Simulation summary

Ba₂CePaO₆ in C2/m by DFT (r2SCAN) (remark: the magnetic order is undecided) -> max. atomic moment 0.93 μ_B, volume magnetization μ0M 0.07 T, energy by which FM order is favored over the best competing order 0.0 meV per magnetic atom
CoNiP in F-43m by DFT (r2SCAN) -> max. atomic moment 0.75 μ_B, volume magnetization μ0M 0.00 T, unsigned degree of spin polarisation at EF 0.0 %, energy by which FM order is favored over the best competing order -19 meV per magnetic atom
Li₃Mn₂(PO₄)₃ in Cc by r2SCAN+U -> max. atomic moment 3.36 μ_B, volume magnetization μ0M 0.43 T, energy by which FM order is favored over the best competing order 2 meV per magnetic atom
Fe₂GeS₄ in P-42m by DFT (r2SCAN) -> max. atomic moment 3.13 μ_B, volume magnetization μ0M 0.00 T, energy by which FM order is favored over the best competing order -210.5 meV per magnetic atom; vs observed: Fe2GeS4 (phase not stated): ordered moment 3.6 μB (for Fe, 4.2 K, Fe II site)
FePdCu in Imm2 by DFT (PBE) -> max. atomic moment 2.97 μ_B, volume magnetization μ0M 0.95 T, unsigned degree of spin polarisation at EF 45 %, energy by which FM order is favored over the best competing order 102 meV per magnetic atom
CuFe5O8 in R-3m by r2SCAN+U -> max. atomic moment 3.91 μ_B, volume magnetization μ0M 0.39 T, unsigned degree of spin polarisation at EF 100 %, energy by which FM order is favored over the best competing order -202 meV per magnetic atom; vs observed: Cu0.5Fe2.5O4 (alloy, Fd-3m): saturation moment per atom 0.7 μB (saturation magnetization at 10 K)
Co2F3 in C2/c by r2SCAN+U (remark: the magnetic order is undecided) -> max. atomic moment 2.62 μ_B, volume magnetization μ0M 0.00 T, energy by which FM order is favored over the best competing order -7 meV per magnetic atom
Ba₂SrSnN in P4/mmm by DFT (PBEsol) (remark: the magnetic order is undecided) -> max. atomic moment 0.26 μ_B, volume magnetization μ0M 0.02 T, unsigned degree of spin polarisation at EF 19 %, energy by which FM order is favored over the best competing order 0.0 meV per magnetic atom
Cr2OCl2 in C2/m by r2SCAN+U -> max. atomic moment 3.02 μ_B, volume magnetization μ0M 0.00 T, energy by which FM order is favored over the best competing order -160 meV per magnetic atom
YFe(BO3)2 in R-3 by r2SCAN+U -> max. atomic moment 4.09 μ_B, volume magnetization μ0M 0.00 T, energy by which FM order is favored over the best competing order -5 meV per magnetic atom
Re₃Cl₁₃ in P1 by r2SCAN+rVV10 -> max. atomic moment 0.63 μ_B, volume magnetization μ0M 0.00 T, energy by which FM order is favored over the best competing order -38 meV per magnetic atom
Ca₂CoO₃ in Fddd by r2SCAN+U (remark: the magnetic order is undecided) -> max. atomic moment 2.66 μ_B, volume magnetization μ0M 0.47 T
CaLa₂MgAl₂ in Amm2 by DFT (r2SCAN) -> max. atomic moment 0.10 μ_B, volume magnetization μ0M 0.03 T, unsigned degree of spin polarisation at EF 8 %, energy by which FM order is favored over the best competing order 13 meV per magnetic atom
NiMnO2 in R-3m by DFT (PBE) -> max. atomic moment 3.86 μ_B, volume magnetization μ0M 0.00 T
Co₅Se₄ in P4mm by DFT (r2SCAN) -> max. atomic moment 2.02 μ_B, volume magnetization μ0M 0.00 T, unsigned degree of spin polarisation at EF 0.0 %, energy by which FM order is favored over the best competing order -9.1 meV per magnetic atom
FeWCl₆ in P2 by r2SCAN+U+rVV10 (remark: the magnetic order is undecided) -> max. atomic moment 3.60 μ_B, volume magnetization μ0M 0.13 T
Li₂CaCrO₄ in I-42m by r2SCAN+U -> max. atomic moment 1.54 μ_B, volume magnetization μ0M 0.00 T, energy by which FM order is favored over the best competing order -2 meV per magnetic atom
VO in Amm2 by DFT (r2SCAN) -> max. atomic moment 2.01 μ_B, volume magnetization μ0M 0.00 T, energy by which FM order is favored over the best competing order -478 meV per magnetic atom